CaB2C6 (Cmmm) / r²SCAN+rVV10 / cell volume per atom 11.4 Å3/atom
Hf3Cr2Ga6 (Pmmn) / r2SCAN / mean energy for a set of vacant lattice sites 1.07 eV
ZnMnSiO4 (R-3), (3-1-21) surface / r²SCAN+U (remark: perhaps lowered by a distortion) / surface energy 1.12 J m⁻²
LiMg6NiO8 (I4/mmm) / r²SCAN+U / calculated density 3.88 g/cm3
K2TeO4 (P21/c) / r2SCAN / cell volume per atom 19.5 Å3/atom [measured: K2TeO4 (Pnma): volume 18.52 Å³/atom (diffraction)]
PtCuSn2 (01-11) (P-3m1) / r2SCAN / electron work function 4.41 eV
LiSiF5 (P-1), (01-2) surface / r²SCAN+rVV10 / valence band maximum below the vacuum level 9.18 eV
M-YTaO4 (C2/c), Ru_i / the study of a defect (r²SCAN, against HSE06's band edges) / defect formation energy (DFE) with E_F at the center of the band gap, under defect-favoring growth conditions 3.00 eV / interstitial incorporation energy of ruthenium from its elemental phase, with the Fermi level at the centre of the band gap 3.00 eV
Y2GaSe (P63/mmc) / r²SCAN+rVV10 / shear elastic modulus 37 GPa / Young modulus 95 GPa
Li3Mg5PbBi3 (R3m) / HSE06 / calculated E_g^dir 0.60 eV / calculated E_g^SOC 0.10 eV
ordered Mg0.2Zn0.8Se (I-4) / HSE06 / calculated E_g^dir 2.65 eV / calculated E_g^SOC 2.51 eV
As16S17 (P1) / the Bethe-Salpeter equation (on r²SCAN's bands) / lowest singlet exciton binding energy from the Bethe–Salpeter equation 0.369 eV / splitting between the lowest singlet and the first non-dark singlet 0.000 meV / singlet–triplet energy gap ΔE_ST 221.4 meV
hafnon (HfSiO4) / r²SCAN+rVV10 / effective mass of electrons 2.31 mₑ
DyCr(BO3)2 (R-3) / r²SCAN+U (remark: 4f moments left out; the magnetic order is undecided) / total magnetic moment per atom 0.30 Bohr magnetons per atom
AgInSeS (Cc) / r²SCAN+rVV10 / shear elastic modulus 13 GPa / Young modulus 36 GPa
TaMnCo4 (F-43m) / r2SCAN / formation energy -0.15 eV atom⁻¹
Ti4TaC5 (I4/mmm) / r2SCAN / E_surf for the lowest-energy termination of the most easily formed face in the C-rich limit 1.50 J m⁻² / work function Φ for the most stable facet and termination at the C-rich limit 3.48 eV
Sr2CaZr3O9 (P4/mmm), (001) surface / r²SCAN+rVV10 (remark: a learned potential puts a cut that couldn't be used 0.48 J/m² lower; the crystal distorts in a learned potential) / semi-local DFT electron affinity (EA) 1.06 eV / depth of the valence band maximum below the vacuum level in semilocal DFT 4.96 eV
NaGeSb (P63mc) / r2SCAN / calculated E_g^dir 0.71 eV / calculated E_g^SOC 0.18 eV
Hf5MoN6 (C2/m) / r2SCAN / bulk modulus B_0 284 GPa
Ca3MoO6 (R-3) / r²SCAN+rVV10 / bulk modulus B_0 121 GPa
Cu3GeO4 (Pmn21) / r²SCAN+rVV10 / bulk modulus B_0 112 GPa
Zn3BeO4 (102) (I-42m) / r²SCAN+rVV10 / surface energy 1.41 J m⁻²
C6O3N6 (P63/m), Cl_O / the study of a defect in HSE06 (with r²SCAN+rVV10's lattice and size correction) / donor ionisation energy E_C − E_D calculated with HSE06 1.62 eV / deepest defect energy level above the VBM or below the CBM, whichever is closer (DFT-HSE06) 1.62 eV